With r²SCAN+U, we obtain for LiTi2V3O8 [#166] a calculated band gap Eg of 0.0 eV.
With HSE06 hybrid DFT, we obtain for Ag16Cd7MoSi8O32 [#1] a calculated band gap Eg of 0.8 eV.
With G0W0 with spin-orbit coupling, we obtain for Ruddlesden-Popper Sr2TiO4 [I4/mmm] a calculated band gap Eg of 4.0 eV. As measured, it has a band gap of 3.33 eV (Ruddlesden-Popper n=1 layered perovskite, tetragonal, powder, UV-Vis diffuse reflectance).
With HSE06 hybrid DFT, we obtain for dolomite-type SrSn(BO3)2 a calculated band gap Eg of 5.8 eV.
With DD-r²SCANH with spin-orbit coupling, we obtain for yttrium oxyorthogermanate [#15] a calculated band gap Eg of 7.2 eV.
With HSE06 hybrid DFT, we obtain for ordered Mg0.5Zn0.5S [#122] a calculated band gap Eg of 3.9 eV.
Calculations on Co2Pt [#139] with r2SCAN meta-GGA yield a calculated band gap Eg of 0.0 eV.
With r2SCAN meta-GGA, we obtain for Ba3Ir2Ga [P4/mmm] a calculated band gap Eg of 0.0 eV.
Calculations on KAg2In3 [#191] with r2SCAN meta-GGA yield a calculated band gap Eg of 0.0 eV.
With HSE06 hybrid DFT, we obtain for BaZn2(BO3)2 [#19] a calculated band gap Eg of 5.1 eV.
Calculations on CoIr4 [#166] with r2SCAN meta-GGA yield a calculated band gap Eg of 0.0 eV.
With HSE06 hybrid DFT, we obtain for ordered ZnSe0.2S0.8 [#82] a calculated band gap Eg of 3.2 eV.
With HSEsol, we obtain for K3AlO3 [#12] a calculated band gap Eg of 4.7 eV.
With r2SCAN meta-GGA, we obtain for SrCuScSe3 [#63] a calculated band gap Eg of 0.9 eV.
With DD-RSH-CAM with spin-orbit coupling, we obtain for indium(III) chloride [#12] a calculated band gap Eg of 7.0 eV.
Calculations on NASICON-type CsHf2(PO4)3 with r2SCAN meta-GGA yield a calculated band gap Eg of 5.9 eV.
Calculations on Y4Zr3O12 [#1] with HSE06 hybrid DFT yield a calculated band gap Eg of 6.0 eV.
Calculations on CuAlGeSe4 [#82] with HSE06 hybrid DFT yield a calculated band gap Eg of 2.0 eV. Experiment gives CuAlGeSe4 (tetragonal) a band gap of 2.34 eV.
Calculations on germanium disulfide [#14] with HSE06 hybrid DFT yield a calculated band gap Eg of 3.4 eV. Measurements on GeS2 (phase not stated) find a band gap of 3.4 eV.
Calculations on CsYZnTe3 [#63] with DD-r²SCANH with spin-orbit coupling yield a calculated band gap Eg of 2.4 eV.
With r²SCAN+D4, we obtain for BiSbTe3 [R3m] a calculated band gap Eg of 0.5 eV.
Calculations on InAl3As4 [P-43m] with G0W0 with spin-orbit coupling yield a calculated band gap Eg of 2.4 eV.
With HSE06 hybrid DFT, we obtain for BiP5 [#2] a calculated band gap Eg of 0.2 eV.
Calculations on Ag2MgSiO4 [#7] with HSE06 hybrid DFT yield a calculated band gap Eg of 2.4 eV.
With r²SCAN+U, we obtain for Ca2CoMoO6 [#12] a calculated band gap Eg of 1.9 eV.
With DD-r²SCANH with spin-orbit coupling, we obtain for orthorhombic lanthanum tantalate a calculated band gap Eg of 5.6 eV.
With HSE06 hybrid DFT, we obtain for Na3Mo2N5 [#80] a calculated band gap Eg of 2.7 eV.
Calculations on CdGa4Sb4Te [#160] with HSE06+D3 yield a calculated band gap Eg of 0.9 eV. Experiment gives CdGa4Sb4Te (alloy, F-43m) a band gap of 0.8 eV (300 K, handbook value).
With HSE06 hybrid DFT, we obtain for Sr3Ta5O15 [#127] a calculated band gap Eg of 0.0 eV.
With r2SCAN meta-GGA, we obtain for YbCu4Ga8 [#139] a calculated band gap Eg of 0.0 eV.
Calculations on Ca2ThHf6O16 [#148] with HSE06 hybrid DFT yield a calculated band gap Eg of 6.0 eV.
Calculations on Ho6P5 [C2/m] with r2SCAN meta-GGA (remark: 4f levels left out) yield a calculated band gap Eg of 0.0 eV.